Calculated properties

| crystal | symmetry | theory | remark | heat of formation [eV atom⁻¹] | measured |
|---|---|---|---|---|---|
| TiWPtAl5 | Pmm2 | PET-OMat-S (machine-learned potential) | - | -0.42 | - |
| ruthenium monoaluminide | P4/mmm | PET-OMat-S (machine-learned potential) | - | -0.63 | RuAl (Pm-3m): formation enthalpy -109 kJ/mol (calorimetry) |
| TaRu5 | P4/mmm | PET-MAD-S 1.6 (machine-learned potential) | - | 0.07 | - |
| Ga₂In₂STe₃ | P3m1 | DFT-LDA | doubtful: it includes the strain energy of another functional's geometry | -0.34 | - |
| VAs2 | P6422 | r²SCAN | - | 0.02 | - |
| AgCuLaY | P4mm | DFT-LDA | doubtful: it includes the strain energy of another functional's geometry | -0.19 | - |
| Al₂IrRh | Cmme | HSE | doubtful: it includes the strain energy of another functional's geometry | -0.89 | - |
| Ga5AlP2As4 | R3 | DFT-LDA | - | -0.35 | - |
| InPd₅ | Cmmm | HSE | - | -0.45 | - |
| LaRu2B2 | Fddd | HSE | - | -0.64 | - |
| AgGeS₄Sc | I4̄ | HSE | - | -0.90 | - |
| BaGa₂Pd₃ | P6/mmm | GGA-PBEsol | - | -0.76 | - |
| B₂MgO₆Si | R3̄ | vdW-DF-cx | doubtful: it includes the strain energy of another functional's geometry | -2.81 | - |
| Pb4ZnSSe4 | R3m | GGA-PBEsol | - | -0.36 | - |
| Al₄As₃InN₂ | R3m | r²SCAN | - | -0.49 | - |
| CoGa₂V | P4/mmm | RPA@PBEsol | doubtful: it includes the strain energy of another functional's geometry | -0.23 | - |
| SrMo2Si2C | P4/mmm | r²SCAN | - | -0.33 | - |
| Ga₃Hf₂N₃Zr₄ | P1 | r²SCAN | - | -1.23 | - |
| BrFILa | R3m | DFT-LDA | - | -2.94 | - |
| HgPb₃Se₃Te | R3m | DFT-LDA | doubtful: it includes the strain energy of another functional's geometry | -0.35 | - |
| Lu4Al3N7 | R3m | HSE | - | -1.45 | - |
| Hf2NbSn | P4/mmm | GGA-PBEsol | - | -0.30 | - |
| O₈ScV₂Y | I4̄m2 | SCAN | doubtful: it includes the strain energy of another functional's geometry | -3.28 | - |
| ordered In₂Se₂.₅S₀.₅ | Cm | HSE06+D3(BJ) | - | -0.65 | - |
| Ga₂InSrZn | Imm2 | optB86b-vdW | doubtful: it includes the strain energy of another functional's geometry | -0.38 | - |
| Na₂NiO₂ | P3̄m1 | GGA-PBEsol | - | -0.90 | - |
| CoPdSi | F4̄3m | RPA@r2SCAN | - | -0.27 | - |
| BaBi₂In₄ | C2/m | AM05 | doubtful: it includes the strain energy of another functional's geometry | -0.24 | - |
| CoRuScZr | F4̄3m | MS-B86bl | doubtful: a missing or small moment may come from starting with too little spin, or none | -0.50 | - |
| Ba₂S₅Zn₃ | Cmmm | MACE-MPA-0 (machine-learned potential) | - | -1.06 | - |
| AlAsGa₂InP₃ | Cm | MACE-MPA-0 (machine-learned potential) | - | -0.40 | - |
| Ga₄Ge₂SeTe | I4̄ | DFT-LDA | - | -0.22 | - |